Ta2O5 in Cm, +1.5% shear strain between [001] and [010] | PBEsol | m_e*: 2.41 m_0
zirconium titanate in P-4m2, tetragonal, P = 2 GPa | PBE | volume strain ε_V: -1.325 %
MgZnO2 in R-3m, rhombohedral, under uniaxial strain of -3% in the [0001] direction | LDA | calculated band gap: 3.0 eV; vs experimental value: MgZnO2 (alloy, P63mc): band gap = 4.5 eV (film)
AlB3N2P2 in R3m, rhombohedral, P = 9 GPa | PBEsol | reciprocal of the direction-averaged inverse hole effective mass: 0.394 m_0
Pb3HfTi2O9 in Cmmm, orthorhombic, P = 8 GPa | PET-MAD-S 1.6 (machine-learned potential) | mean atomic volume: 12 Å³ per atom
Lu3Mn2C6 in P63/m | PBE | maximum spin magnetic moment on a single atom: 1.620 μB
InScO3 in P63/mmc, -0.5% biaxial strain in the (0001) plane | PBEsol | mean atomic volume: 13 Å³ per atom
NbCr2RuCN in Pm, monoclinic | PBEsol | calculated band gap: 0.0 eV
Ag2GaAlO4 in P-3m1, trigonal | MACE-MPA-0 (machine-learned potential) | mean atomic volume: 12 Å³ per atom
antiperovskite Ca3PbO in Pm-3m, +2% uniaxial strain along [110] | PBEsol | mean atomic volume: 22 Å³ per atom; vs experimental value: unstrained Ca3PbO (Pm-3m): volume = 22.77 Å³/atom (diffraction)
Sn2C3Si3 in P3m1, trigonal | PBEsol | mean atomic volume: 15 Å³ per atom
AgAl in Fd-3m, cubic | LDA (VWN) | density of states within about 0.2 eV of the Fermi energy: 0.452 states/eV per atom | average v_F: 9.190 10⁵ m/s
alpha-silicon nitride, +3% (11-20) biaxial strain | PBEsol | unit cell dimension a: 7.914 Å | c lattice constant: 5.805 Å | ρ: 3.036 g/cm³ | average nearest-neighbour interatomic distance: 1.750 Å | minimum first-shell coordination distance d_min of Si: 1.740 Å | longest Si bond length in the first coordination shell: 1.786 Å; vs experimental value: unstrained Si3N4 (trigonal, P31c): density = 3.17 g/cm³; unstrained Si3N4 (α, P31c): a = 7.75, c = 5.62 Å
GeSi2O6 in C2, +1% biaxial strain in the (001) plane, other dimensions held | r2SCAN (remark: doubtful) | reciprocal of the direction-averaged inverse hole effective mass: 3.264 m_0
YH2F in P4/mmm, at 3 GPa | PBEsol | calculated minimum direct band gap: 2.187 eV
ScGaN2 in P3m1, trigonal | rSCAN | m_e*: 0.28 m_0